First-principles data

intermetallic SrLi (Pm-3m) / DFT (r2SCAN) / N(E) within ~0.2 eV of E_F 0.969 states/eV per atom / avg. Fermi velocity v_F 5.161 10⁵ m/s / free-carrier plasma energy averaged over all directions 4.896 eV / (ρλ)_avg over directions 12.89 10⁻¹⁶ Ω m²
wurtzite ZnS, pressurized to 5 GPa / DFT-PBEsol / Debye temperature derived from elastic moduli 344.9 K; vs measured: ZnS (phase not stated) at ambient pressure: Debye temperature = 310 K
CrB-type CaSi (Cmcm), +1.6% equibiaxial strain in (001) / DFT (r2SCAN) / N(E) within ~0.2 eV of E_F 0.381 states/eV per atom / avg. Fermi velocity v_F 3.812 10⁵ m/s / E_strained − E_unstrained 4.476 meV per atom / mean biaxial stress (tension positive) 1.820 GPa
wurtzite AlN (P63mc) / DFT (r2SCAN) / average volume per atom 10.4 Å³/atom; vs measured: volume = 10.43 Å³/atom (diffraction)
antifluorite Na2S (Fm-3m), +1.5% equibiaxial strain in (110) / MACE-MPA-0 (machine-learned potential) / E_strained − E_unstrained 2.131 meV per atom / mean biaxial stress (tension positive) 0.934 GPa
ordered CuI0.75Cl0.25 (P-43m) / GFN1-xTB (tight binding) / m_e* 0.22 m_0
intermetallic LiAg7 (Fm-3m) / DFT (r2SCAN) / formation energy per atom -0.06 eV per atom
K2NiF4-type Sr2TiO4, uniaxial strain ε = -1% along [001] / PBE0 / calculated smallest direct gap 4.405 eV
LiF (lithium fluoride) (Fm-3m), pressurized to 4.5 GPa / DFT-PBEsol (remark: without LO-TO splitting) / highest phonon wavenumber at q = 0 (without LO–TO splitting) 355 1/cm; vs measured: LiF (Fm-3m) at ambient pressure: highest zone-centre phonon = 305.2 cm⁻¹
Ga2AlPSb2 (I-4m2) / PET-OMat-S (machine-learned potential) / incompressibility 52 GPa
ordered Si0.875Ge0.125 (P-43m) / Tersoff (force field) / average volume per atom 20.3 Å³/atom
KMgAs (P4/nmm) / GW (G0W0@LDA) / calculated smallest direct gap 1.607 eV